compound & symmetry & system & experiment & functional & remark & result \\
\hline
CsMg4P2As & P4/mmm & Ge substituting for As, 1 in 4 & - & PBEsol & - & substitutional energy 1.78 eV \\
MgSc2GeO6 & R3 & Zr substituting for Sc (site 1 of 2), 1 in 14 & - & r2SCAN & - & theoretical largest gap near EF 4.823 eV; theoretical HOMO-LUMO gap 0.104 eV \\
Fr2PtCl6 & Fm-3m & Br substituting for Cl, 1 in 24 & - & PBEsol & - & substitutional energy 0.20 eV \\
Zn3BeTe4 & P3m1 & - & - & HSEsol & - & theoretical largest gap near EF 2.417 eV; theoretical HOMO-LUMO gap 2.417 eV \\
anatase (titanium(IV) oxide) & - & - & band gap = 3.2 eV (anatase) & LDA & - & theoretical largest gap near EF 2.072 eV; theoretical HOMO-LUMO gap 2.072 eV \\
Sn2K2S5 & C2/c & Va_S[0] (site 1 of 3), 36 atoms per supercell & undoped Sn2K2S5 (monoclinic, C2/c): band gap = 2.36 eV & HSE06 & - & theoretical largest gap near EF 1.326 eV; theoretical HOMO-LUMO gap 1.326 eV \\
Cu2LiKBr4 & I222 & (001) facet, 12.5 Å thick film & - & PBEsol+D3(BJ) & - & theoretical smallest valence-to-conduction band gap at the same k-point 2.211 eV \\
PtRh2 & I4/mmm & (001) facet, 11.5 Å thick film & - & rev-vdW-DF2 & - & workfunction 5.47 eV \\
ordered Hf0.5Zr0.5Ge & Pmc21 & - & - & PBEsol & - & electronic density of states near the Fermi level (within about 0.2 eV) 0.208 states/eV per atom; polycrystalline shear modulus in the Voigt-Reuss-Hill approximation 77.22 GPa; Hill-averaged Young's modulus 195.3 GPa; Poisson's ratio νH in the Hill approximation 0.265; longitudinal acoustic velocity (polycrystalline average) 5.031 km/s; aggregate shear-wave velocity VS 2.846 km/s \\
In2BaSb & P4mm & Va_In[0], 32-site supercell, all Δμ = 0 relative to the elemental phases & - & PET-OMat-S (machine-learned potential) & - & E_f 0.51 eV \\
Au3Zn3Rh4Y6 & Amm2 & - & - & r2SCAN & - & formation energy -0.77 eV/atom \\
ordered Ge0.2Si0.8O2 & F222 & - & - & DD-RSH-CAM & - & theoretical largest gap near EF 11.41 eV; theoretical HOMO-LUMO gap 11.41 eV \\
CdCu2SiS3Se & Cm & - & - & PET-OMat-S (machine-learned potential) & - & polycrystalline shear modulus in the Voigt-Reuss-Hill approximation 27.69 GPa; Hill-averaged Young's modulus 73.41 GPa; Poisson's ratio νH in the Hill approximation 0.326; longitudinal acoustic velocity (polycrystalline average) 4.865 km/s; aggregate shear-wave velocity VS 2.474 km/s; Debye temperature ΘD from the average sound velocity 302.6 K \\
TlOsO3 & R-3 & - & - & PBEsol & - & formation energy -0.93 eV/atom \\
ZnAu5Pd2 & Pbam & - & - & PBEsol+DMFT & - & largest long-lived d-shell local moment in the paramagnetic state 0.009 μB; largest instantaneous d-shell magnetic moment 0.585 μB \\
GeAs2Te4 & R-3m & - & a = 4.083, c = 40.38 Å (trigonal) & r2SCAN+rVV10 & - & lattice parameter a 4.084 Å; lattice parameter c 40.37 Å \\
Cu5AgPd2 & I4/mmm & Au_Cu (next to 2 Ag, 6 Cu and 4 Pd), substitution level 1/20 & - & r2SCAN+rVV10+SOC & doubtful: it includes the strain energy of another functional's geometry & substitutional energy 0.02 eV \\
Sc6Ge2PS3 & C2/m & neutral S-on-Ge antisite, 36-atom cell, from the pure elements & - & r2SCAN & doubtful & E_f -2.59 eV \\
SnMnTl2Cl6 & R-3 & (11-20) facet, 14.8 Å thick film & - & HSE12 & not the ground state; doubtful: the result may have an error that comes from the set-up or the analysis & largest local magnetic moment (spin contribution) 4.581 μB \\
V3Se4 & C2/m & - & - & PBEsol & not the ground state & formation energy -0.78 eV/atom \\
Ca2Zn2In & P4/mbm & - & - & PBEsol & - & electronic density of states near the Fermi level (within about 0.4 eV) 0.582 states/eV per atom \\
Al6GaN3P4 & R3m & Va_Al[0] (site 5 of 6), 42 atoms per supercell & - & PBEsol & doubtful & total spin moment per cell 0.390 μB; largest local magnetic moment (spin contribution) 0.034 μB \\
rock-salt MgSe & Fm-3m & Te substituting for Mg, 1 in 27 & - & HSE06 & - & substitutional energy 5.07 eV \\
NbW5Mo2 & C2/m & - & - & r2SCAN+SOC & - & electronic density of states near the Fermi level (within about 0.4 eV) 0.421 states/eV per atom \\
dizirconium silicide & I4/mcm & - & - & TM & - & electronic density of states near the Fermi level (within about 0.4 eV) 0.568 states/eV per atom \\
AlTi4SiC2 & P-6m2 & - & - & HSE06 & doubtful: it includes the strain energy of another functional's geometry & formation energy -0.88 eV/atom \\
HfSbTe & Immm & (100) facet, 9.6 Å thick film & - & PBEsol & - & workfunction 4.24 eV \\
NiPdFe2 & I4/mmm & - & - & PBEsol & - & lowest optical phonon frequency at Γ (imaginary shown as negative) 159.2 cm⁻¹ \\
CuCa2F8 & C2/m & (100) facet, 8.9 Å thick film & - & PBEsol+D3(BJ) & - & valence band maximum below the vacuum level 7.00 eV \\
Ir5Y & P6/mmm & - & - & LDA & - & theoretical E_gap 0.00 eV \\
vacancy-ordered double perovskite rubidium hexabromotitanate(IV) & - & Sb_Ti, substitution level 1/4 & - & HSE06 & - & theoretical HOMO-LUMO gap 0.702 eV; total spin moment per cell 1 μB; largest local magnetic moment (spin contribution) 0.171 μB \\
SnTa3 & Pm-3n & Hf_Ta, substitution level 1/24 & - & HSE06 & - & electronic density of states near the Fermi level (within about 0.4 eV) 0.778 states/eV per atom \\